First-principles data

hexagonal ordered Pt2Ge0.5Si0.5 (P-6m2, hexagonal); PBE; calculated density 15.65 g cm⁻³; nearest-neighbor distance averaged over all atoms 2.549 Å; a-axis lattice constant 4.161 Å; length of lattice vector c 6.236 Å; average distance from the Pt site to its first coordination shell 2.849 Å
tetragonal BaCaZr2O6 (P4/mmm, tetragonal); MACE-MPA-0 (machine-learned potential) (remark: without LO-TO splitting); highest phonon wavenumber at q = 0 (without LO–TO splitting) 784 1/cm
tetragonal BaTiO3; HSE06; calculated bandgap 3.29 eV; vs measured: band gap = 3.3 eV (tetragonal)
cubic MnZnCo4O8 (F-43m, cubic); PBE+U; net magnetization 0.36 Bohr magnetons per atom
MnCd2S3 (I-4m2); PBE; net magnetization 0.00 Bohr magnetons per atom
rhombohedral La4Y2O9 (R3, rhombohedral), under biaxial strain of +0.5% in the (0001) plane; B3LYP+D3(BJ)-ATM; calculated bandgap 5.87 eV
rhombohedral InGaO3 (R3c, rhombohedral), under biaxial strain of -1.5% in the (0001) plane; AM05; conduction-band effective mass 0.18 m0
trigonal LiNbO2 (P-3m1, trigonal); PBE; near-Fermi-level density of states (DOS, window half-width ≈ 0.4 eV) 0.301 states/eV per atom
wurtzite AlSb, under biaxial strain of +1% in the (10-10) plane; PET-OMat-S (machine-learned potential); volume 30.7 Å³ per atom; vs measured: unstrained AlSb (F-43m): volume = 28.86 Å³/atom (diffraction)
chalcopyrite LiInTe2, under biaxial strain of +4.5% in the (001) plane; SevenNet-l3i5 (machine-learned potential); wavenumber of the lowest-lying optical phonon at the Brillouin zone centre (negative if imaginary) 39.83 1/cm
hcp La, +1.2% uniaxial strain parallel to [11-20]; PBEsol; near-Fermi-level density of states (DOS, window half-width ≈ 0.2 eV) 1.829 states/eV per atom; ⟨vF⟩ 3.559 10⁵ m/s; strain energy Es 0.394 meV per atom; uniaxial normal stress (compression negative) 0.398 GPa
high-temperature clinoenstatite (MgSiO3) (C2/c, monoclinic); PBE; volume 11.2 Å³ per atom; vs measured: MgSiO3 (Pbca): volume = 10.41 Å³/atom (diffraction)
SrRuO3 (P4/mmm); LDA; near-Fermi-level density of states (DOS, window half-width ≈ 0.4 eV) 0.787 states/eV per atom; largest on-site spin moment 0.001 μ_B; vs measured: SrRuO3 (perovskite, Pnma): ordered moment = 1.4 μB (for Ru, neutron diffraction)
monoclinic WO3 (P2_1/c, monoclinic); PBEsol; shortest O–X distance (X in the first shell) 1.789 Å; maximum distance from O to its first-shell neighbors 2.024 Å
BiSbS3, 2D form; PBEsol; ionisation energy 5.89 eV
monoclinic Ta4Co6RhCu (Cm, monoclinic), at 4.5 GPa; PBEsol; a-axis lattice constant 8.322 Å; length of lattice vector b 4.735 Å; length of lattice vector c 7.622 Å; calculated density 13.75 g cm⁻³; nearest-neighbor distance averaged over all atoms 2.456 Å; shortest Ta–X distance (X in the first shell) 2.655 Å